Computed values

1. clinopyroxene zinc metasilicate (C2/c), NSP calculation: r2SCAN+U+rVV10 atomic volume 10.9 Å³/atom [lab value: ZnSiO3 (C2/c): volume 11.05 Å³/atom (diffraction)]
2. SiSe (R3m): optB86b-vdW atomic volume 21.0 Å³/atom
3. SrInRuO₅ (Fmmm): DFT (r2SCAN) atomic volume 16.1 Å³/atom
4. CuZnV₂O₆ (C2): r2SCAN+U atomic volume 10.9 Å³/atom
5. LaTaCuSi (P4/nmm): DFT (r2SCAN) atomic volume 21.6 Å³/atom
6. Mo2O5 (C2/c): r2SCAN+rVV10 atomic volume 11.4 Å³/atom
7. ZrWO4 (Pmn21): DFT (r2SCAN) atomic volume 12.0 Å³/atom
8. CuScO (P4/nmm): DFT (r2SCAN) atomic volume 12.6 Å³/atom
9. CuFe₅N₄ (C2/m): DFT (r2SCAN) atomic volume 11.3 Å³/atom
10. CoScVS₄ (Cm): r2SCAN+rVV10 atomic volume 17.4 Å³/atom
11. Mn₆As₂Te₃ (Cmme): r2SCAN+rVV10 atomic volume 24.4 Å³/atom
12. Ba2Pd3Ge (R-3m): r2SCAN-L atomic volume 22.5 Å³/atom